Computed values

Cs3RbCo2Cl8 in P-3m1; r2SCAN+U+rVV10; maximum sphere-projected spin moment 2.57 μB
V3FeGa2 in Cmmm; r²SCAN; maximum sphere-projected spin moment 2.76 μB
SrCoGe in P4/nmm; r2SCAN+rVV10; maximum sphere-projected spin moment 1.38 μB
mullite-type Bi2Fe4O9; r2SCAN+U; maximum sphere-projected spin moment 3.95 μB; energy of the lowest competing magnetic order relative to the lowest altermagnetic order -44 meV per magnetic atom [experiment: ordered moment 3.73 μB (single crystal, for Fe, 15 K, single-crystal neutron diffraction)]
SrCa2MnBr8 in P2/m; r2SCAN+U+rVV10; maximum sphere-projected spin moment 4.57 μB
Sr2ZnRhO6 in P21/c; r²SCAN; maximum sphere-projected spin moment 1.24 μB; energy of the lowest competing magnetic order relative to the lowest altermagnetic order -1.6 meV per magnetic atom
ZrCoAs2 in P4/nmm; r²SCAN; maximum sphere-projected spin moment 1.01 μB
K2UI4Br2 in C2/m; r2SCAN+U; maximum sphere-projected spin moment 1.99 μB
Cr2VSe4 in C2/m; r²SCAN; maximum sphere-projected spin moment 2.80 μB
La2MnFeSi4 in Amm2; r²SCAN; maximum sphere-projected spin moment 3.34 μB
Co2MoAl in P4/mmm; r²SCAN; maximum sphere-projected spin moment 1.21 μB
SrMnF4 in Cmc21; r2SCAN+U; maximum sphere-projected spin moment 4.19 μB; energy of the lowest competing magnetic order relative to the lowest altermagnetic order -11 meV per magnetic atom
nickel pyroarsenate in P1; r2SCAN+U; maximum sphere-projected spin moment 1.73 μB
CsNa2MnO4 in I-42m; r2SCAN+U; maximum sphere-projected spin moment 1.57 μB
Ba2MnTe3 in Cmcm; r2SCAN+rVV10; maximum sphere-projected spin moment 4.31 μB
YFe6Ge6 in Immm; r²SCAN; maximum sphere-projected spin moment 2.55 μB; energy of the lowest competing magnetic order relative to the lowest altermagnetic order -142 meV per magnetic atom [experiment: YFe6Ge6 (Cmcm): ordered moment 1.88 μB (for Fe, 2 K, neutron powder diffraction)]
Li2Mn3GaO8 in C2/m; r2SCAN+U; maximum sphere-projected spin moment 3.37 μB
LiCr5S8 in Cm; r²SCAN; maximum sphere-projected spin moment 2.72 μB
Li2Sc2USe6 in C2/m; r²SCAN; maximum sphere-projected spin moment 1.98 μB
Ag2NiSnF8 in P2/m; r2SCAN+U; maximum sphere-projected spin moment 1.71 μB
TlZnVF6 in Imma; r2SCAN+U; maximum sphere-projected spin moment 1.52 μB; mean spin splitting ⟨ΔE_s⟩ of the filled bands (topmost 1 eV) 0.012 eV; mean spin-splitting energy over the first 1 eV of the unoccupied bands 0.015 eV; energy of the lowest competing magnetic order relative to the lowest altermagnetic order 0.0 meV per magnetic atom
Cs2Cu3HfF12 in R-3m; r2SCAN+U; maximum sphere-projected spin moment 0.80 μB
MnTcO4Cl in C2/m; r2SCAN+U; maximum sphere-projected spin moment 4.20 μB
Ca2FeRh2 in Immm; r²SCAN; maximum sphere-projected spin moment 3.10 μB